PET-OMat-S (machine-learned potential) predicts that Cu2MnSn in Ama2 (remark: not the ground state) has a shear modulus (Hill average) of 32.15 GPa, a Young's modulus (Hill average) of 85.45 GPa, a Poisson's ratio (Hill average) of 0.329, a longitudinal speed of sound in a polycrystal of 3.878 km/s, a transverse speed of sound in a polycrystal of 1.958 km/s and an elastic Debye temperature of 265.6 K.
SevenNet-l3i5 (machine-learned potential) gives Ba2ZrNbO6 in P4/mmm a shear modulus (Hill average) of 74.08 GPa, a Young's modulus (Hill average) of 191.4 GPa, an elastic constant C11 of 248.8 GPa, an elastic constant C12 of 124.4 GPa, an elastic constant C13 of 87.26 GPa and an elastic constant C33 of 282.5 GPa.
PET-OMat-S (machine-learned potential) predicts that AuCo2BiO4 in C2/m has a shear modulus (Hill average) of 58.73 GPa and a Young's modulus (Hill average) of 155.9 GPa.
rVV10 gives Mo4S3Te5 in P3m1 a shear modulus (Hill average) of 30.11 GPa, a Young's modulus (Hill average) of 74.35 GPa, an elastic constant C11 of 141.5 GPa, an elastic constant C12 of 35.16 GPa, an elastic constant C13 of 14.81 GPa and an elastic constant C33 of 56.35 GPa.
SevenNet-l3i5 (machine-learned potential) gives YSc2In2N5 in P-1 a shear modulus (Hill average) of 87.88 GPa, a Young's modulus (Hill average) of 224.9 GPa, a highest zone-centre vibration of the computed cell of 566.1 cm⁻¹, an energy relative to the C2/m order of 7.899 meV/atom, a Poisson's ratio (Hill average) of 0.280 and a longitudinal speed of sound in a polycrystal of 6.816 km/s.
PBEsol+D3(BJ) predicts that cubic CsSnCl3 has a shear modulus (Hill average) of 11.12 GPa, a Young's modulus (Hill average) of 29.51 GPa, an elastic constant C11 of 66.30 GPa, an elastic constant C12 of 9.29 GPa and an elastic constant C44 of 5.20 GPa.
SevenNet-0 (machine-learned potential) gives Co4B3 in C2/c a shear modulus (Hill average) of 101.3 GPa, a Young's modulus (Hill average) of 271.1 GPa, a Poisson's ratio (Hill average) of 0.338, a longitudinal speed of sound in a polycrystal of 7.347 km/s, a transverse speed of sound in a polycrystal of 3.634 km/s and an elastic Debye temperature of 600.0 K.
MACE-MPA-0+D3(BJ) (machine-learned potential) predicts that SrMgFeH6 in F-43m has a shear modulus (Hill average) of 28.13 GPa, a Young's modulus (Hill average) of 73.95 GPa, an elastic constant C11 of 135.7 GPa, an elastic constant C12 of 31.87 GPa, an elastic constant C44 of 18.19 GPa and a Poisson's ratio (Hill average) of 0.315.
SevenNet-0 (machine-learned potential) predicts that TaNbC2 in P-6 has a shear modulus (Hill average) of 80.52 GPa, a Young's modulus (Hill average) of 221.5 GPa, an elastic constant C11 of 375.2 GPa, an elastic constant C12 of 261.1 GPa, an elastic constant C13 of 230.1 GPa and an elastic constant C33 of 486.8 GPa.
PET-MAD-S 1.6 (machine-learned potential) gives InAlAsBi in P3m1 a shear modulus (Hill average) of 23.40 GPa, a Young's modulus (Hill average) of 60.68 GPa, an elastic constant C11 of 84.67 GPa, an elastic constant C12 of 37.21 GPa, an elastic constant C13 of 24.75 GPa and an elastic constant C33 of 104.7 GPa.
MACE-MPA-0 (machine-learned potential) gives HfNbN2 in P-6m2 a shear modulus (Hill average) of 149.3 GPa, a Young's modulus (Hill average) of 384.4 GPa, an elastic constant C11 of 531.1 GPa, an elastic constant C12 of 177.3 GPa, an elastic constant C13 of 153.3 GPa and an elastic constant C33 of 689.8 GPa.
Experiment gives Cu (Fm-3m) a shear modulus of 47 GPa (298 K), a Young's modulus of 129.8 GPa (isotropic), a C11 of 168.3 GPa (single crystal, 298 K), a C12 of 121.4 GPa (A1, single crystal, 298 K, adiabatic), a C44 of 75.4 GPa (fcc) and a Poisson's ratio of 0.35 (298 K). WC gives Cu (remark: doubtful) a shear modulus (Hill average) of 60.06 GPa, a Young's modulus (Hill average) of 161.8 GPa, an elastic constant C11 of 217.7 GPa, an elastic constant C12 of 155.7 GPa, an elastic constant C44 of 93.39 GPa and a Poisson's ratio (Hill average) of 0.347.
rev-vdW-DF2 gives HfSe2 in Pa-3 a shear modulus (Hill average) of 33.91 GPa, a Young's modulus (Hill average) of 90.34 GPa, an energy relative to the octahedral (1T) structure of 314.8 meV/atom, a Poisson's ratio (Hill average) of 0.332, a longitudinal speed of sound in a polycrystal of 4.157 km/s and a transverse speed of sound in a polycrystal of 2.085 km/s.
MACE-MPA-0 (machine-learned potential) predicts that CoIrSi4 in P4/mmm has a shear modulus (Hill average) of 37.18 GPa, a Young's modulus (Hill average) of 103.7 GPa, an elastic constant C11 of 229.2 GPa, an elastic constant C12 of 102.2 GPa, an elastic constant C13 of 153.2 GPa and an elastic constant C33 of 217.6 GPa.
SevenNet-0 (machine-learned potential) gives MgZn2Se3 in Pmm2 a shear modulus (Hill average) of 20.29 GPa and a Young's modulus (Hill average) of 53.96 GPa.
PET-OMat-S (machine-learned potential) predicts that VTi2ZrN4 in P2/m has a shear modulus (Hill average) of 141.8 GPa and a Young's modulus (Hill average) of 358.1 GPa.
SevenNet-0 (machine-learned potential) gives CoRhAl in P3m1 a shear modulus (Hill average) of 48.61 GPa, a Young's modulus (Hill average) of 132.8 GPa, an elastic constant C11 of 239.4 GPa, an elastic constant C12 of 143.9 GPa, an elastic constant C13 of 106.2 GPa and an elastic constant C33 of 295.0 GPa.
In the lab, PbTe (Fm-3m) shows a shear modulus of 22 GPa (cubic, 293 K, polycrystal average from single-crystal data), a Young's modulus of 56 GPa (cubic, polycrystal, 293 K), a C11 of 108 GPa (303.2 K, measured by Houston et al.), a C12 of 7.64 GPa (altaite, 298 K) and a C44 of 13 GPa (302 K, ultrasonic pulse-echo). GGA-PBE predicts that rock-salt PbTe in Fm-3m has a shear modulus (Hill average) of 24.05 GPa, a Young's modulus (Hill average) of 59.75 GPa, an elastic constant C11 of 104.5 GPa, an elastic constant C12 of 5.65 GPa and an elastic constant C44 of 14.17 GPa.
SevenNet-0 (machine-learned potential) gives YLuSi2O7 in C2 a shear modulus (Hill average) of 59.72 GPa, a Young's modulus (Hill average) of 157.1 GPa, a Poisson's ratio (Hill average) of 0.315, a longitudinal speed of sound in a polycrystal of 6.655 km/s, a transverse speed of sound in a polycrystal of 3.457 km/s and an elastic Debye temperature of 489.2 K.
DFT-LDA gives hexagonal GeSb2Te4 in R-3m a shear modulus (Hill average) of 28.41 GPa, a Young's modulus (Hill average) of 69.50 GPa, an elastic constant C11 of 92.31 GPa, an elastic constant C12 of 20.36 GPa and an elastic constant C13 of 27.36 GPa.
GGA-PBE gives MgSnO3 in Pm-3m a shear modulus (Hill average) of 69.38 GPa, a Young's modulus (Hill average) of 180.9 GPa, an elastic constant C11 of 294.6 GPa, an elastic constant C12 of 83.52 GPa and an elastic constant C44 of 52.06 GPa.
MACE-MPA-0 (machine-learned potential) gives TiWO5 in Pmn21 a shear modulus (Hill average) of 59.44 GPa and a Young's modulus (Hill average) of 157.1 GPa.
GGA-PBEsol predicts that SiSn in P63/mmc has a shear modulus (Hill average) of 37.24 GPa, a Young's modulus (Hill average) of 92.98 GPa, an elastic constant C11 of 117.8 GPa, an elastic constant C12 of 39.37 GPa and an elastic constant C13 of 28.42 GPa.
PET-OMat-S (machine-learned potential) gives HfGeN2 in C2/m a shear modulus (Hill average) of 70.59 GPa, a Young's modulus (Hill average) of 177.9 GPa, a Poisson's ratio (Hill average) of 0.260, a longitudinal speed of sound in a polycrystal of 4.926 km/s, a transverse speed of sound in a polycrystal of 2.805 km/s and an elastic Debye temperature of 395.6 K.
MACE-MPA-0 (machine-learned potential) gives HfZr4VN6 in Pm a shear modulus (Hill average) of 120.4 GPa and a Young's modulus (Hill average) of 308.3 GPa.
GGA-PBEsol gives LiInTe2 in P3m1 (remark: doubtful) a shear modulus (Hill average) of 8.47 GPa, a Young's modulus (Hill average) of 22.77 GPa, an elastic constant C11 of 43.82 GPa, an elastic constant C12 of 26.52 GPa, an elastic constant C13 of 12.76 GPa and an elastic constant C33 of 34.08 GPa.
PET-OMat-S+D3(BJ) (machine-learned potential) gives Ca3Ag3As2P in P-62c a shear modulus (Hill average) of 43.29 GPa, a Young's modulus (Hill average) of 107.7 GPa, a highest zone-centre vibration of the computed cell of 261.7 cm⁻¹ and an energy relative to the P-62m order of -3.037 meV/atom.
PET-OMat-S (machine-learned potential) predicts that antifluorite Rb2S in Fm-3m has a shear modulus (Hill average) of 7.11 GPa, a Young's modulus (Hill average) of 18.52 GPa, an elastic constant C11 of 29.11 GPa, an elastic constant C12 of 8.80 GPa and an elastic constant C44 of 5.59 GPa.
PET-MAD-S 1.6 (machine-learned potential) gives Nb3AsP2 in Cm a shear modulus (Hill average) of 97.33 GPa and a Young's modulus (Hill average) of 243.9 GPa.
MACE-MPA-0 (machine-learned potential) gives CuGaO2 in R3m a shear modulus (Hill average) of 24.99 GPa, a Young's modulus (Hill average) of 69.01 GPa, an elastic constant C11 of 188.2 GPa, an elastic constant C12 of 128.9 GPa, an elastic constant C13 of 63.63 GPa and an elastic constant C33 of 89.71 GPa.
MACE-MPA-0 (machine-learned potential) predicts that In2GaAlO4 in P312 has a shear modulus (Hill average) of 64.64 GPa, a Young's modulus (Hill average) of 166.2 GPa, a highest zone-centre vibration of the computed cell of 582.9 cm⁻¹ and an energy relative to the P-3m1 order of -2.386 meV/atom.
PET-OMAD-S (machine-learned potential) predicts that Al6P3As2Sb in P3m1 has a shear modulus (Hill average) of 33.61 GPa, a Young's modulus (Hill average) of 87.01 GPa, an elastic constant C11 of 116.3 GPa, an elastic constant C12 of 53.77 GPa, an elastic constant C13 of 37.93 GPa and an elastic constant C33 of 143.2 GPa.